CsGaS2-mC16 (C2/c): theory against experiment

### Volume
| source | value | notes |
|---|---|---|
| PBE+D3 | 32.12 Å³/atom | calculated |
| DFT (LDA) | 28.53 Å³/atom | calculated |
| PBE+D3(BJ) | 31.39 Å³/atom | calculated |
| PET-OMat-S+D3(BJ) (machine-learned potential) | 30.64 Å³/atom | calculated |
| PBE+D4 | 31.38 Å³/atom | calculated |
| DFT-r2SCAN | 31.58 Å³/atom | calculated |
| MACE-MPA-0+D3(BJ) (machine-learned potential) | 30.72 Å³/atom | calculated |
| PET-OMAD-S (machine-learned potential) | 30.18 Å³/atom | calculated |
| DFT-PBEsol | 30.23 Å³/atom | calculated |
| HSE06+D3 | 29.33 Å³/atom | calculated |
| r2SCAN+SOC | 31.57 Å³/atom | calculated |
| DFT-PBE | 33.14 Å³/atom | calculated |
| SevenNet-l3i5 (machine-learned potential) | 33.14 Å³/atom | calculated |
| DFT-HSE06 | 32.47 Å³/atom | calculated |
| expt. | 30.83 Å³/atom | diffraction |